Simulation summary

1. LiBiO2 (C2/c): DD-r2SCANH with spin-orbit coupling calculated energy gap 4.1 eV
2. SnTh₂ (#140): DFT-r2SCAN calculated energy gap 0.0 eV
3. ScSI (#59), start: r²SCAN: GW (G0W0 from r2SCAN) calculated energy gap 3.5 eV
4. Sc₂KF₇ (#65): DFT-HSE06 calculated energy gap 8.3 eV
5. zircon-type LuPO₄ (#141): DFT-HSE06 calculated energy gap 8.1 eV; vs lab value: band gap 8.27 eV (approximate)
6. NbLuN₂ (#194): DFT-HSE06 calculated energy gap 0.7 eV
7. ICl (#63): DFT-HSE06 calculated energy gap 2.4 eV
8. GaSr₂SbO₆ (#148): DD-r2SCANH with spin-orbit coupling calculated energy gap 4.6 eV; vs lab value: GaSr2SbO6 (I4/m): band gap 3.52 eV (powder, 295 K, diffuse reflectance)
9. CuRbO (#139): DD-r2SCANH with spin-orbit coupling calculated energy gap 3.9 eV
10. Nb2O5 (C2): DFT-r2SCAN calculated energy gap 2.7 eV; vs lab value: Nb2O5 (phase not stated): band gap 3.4 eV (n-type)
11. CdNa₂Se₂ (#156): DFT-HSE06 calculated energy gap 1.5 eV
12. Ag₂TmAsS₄ (#3): DFT-HSE06 (remark: 4f levels left out) calculated energy gap 1.3 eV
13. cubic Cs₃Sb: DFT-HSE06 calculated energy gap 1.5 eV; vs lab value: band gap 1.6 eV (DO3)
14. AlNaSiO₄ (#4): r2SCAN+rVV10 calculated energy gap 4.3 eV
15. alpha-Rh₂O₃: DFT-HSE06 calculated energy gap 2.5 eV; vs lab value: band gap 1.4 eV (I)
16. LaKSiS₄ (#4): DFT-HSE06 calculated energy gap 3.6 eV
17. AlGa₃Se₄ (#156), start: r²SCAN: GW (G0W0 from r2SCAN) calculated energy gap 2.2 eV
18. TlOBr (#59): DFT-HSE06 calculated energy gap 1.6 eV
19. BaAuI3 (Cm): DFT-r2SCAN calculated energy gap 3.4 eV
20. rock-salt PbPo: r2SCAN+rVV10 calculated energy gap 0.6 eV
21. LaFrO₂ (#160): DFT-HSE06 calculated energy gap 4.2 eV
22. HgCl₂ (#62): DFT-HSE06 calculated energy gap 4.1 eV; vs lab value: band gap 4.4 eV
23. FeCeSi₂ (#11): DFT-r2SCAN calculated energy gap 0.0 eV
24. InSeBr (#31): DFT-HSE06 calculated energy gap 2.5 eV